First-principles data

## PdCu4 (P42/m, no. 84), -2.4% biaxial strain in the (001) plane
PET-MAD-S 1.6 (machine-learned potential) results
volume: 12.0 Å^3/atom
observed: unstrained PdCu4 (P42/m): volume = 12.44 Å³/atom (diffraction)

## Nb2SnTe6 (C2/m, no. 12)
rev-vdW-DF2 results
volume: 26.7 Å^3/atom